monoclinic LaPO₄ by vdW-DF2 → bulk modulus 103 GPa; vs experiment: bulk modulus = 125 GPa (single crystal, high-pressure single-crystal X-ray diffraction)
sapphire (Al₂O₃) by r2SCAN → bulk modulus 256 GPa; vs experiment: bulk modulus = 250 GPa (corundum)
rutile GeO₂ by HSE06, Reuss's bound, as under hydrostatic pressure → bulk modulus 245 GPa; vs experiment: bulk modulus = 259 GPa (single crystal, ultrasonics)
bismuthinite (Bi₂S₃) (No. 62) by PBE+D3 → bulk modulus 41 GPa; vs experiment: bulk modulus = 38.9 GPa (powder, pressure-volume equation of state)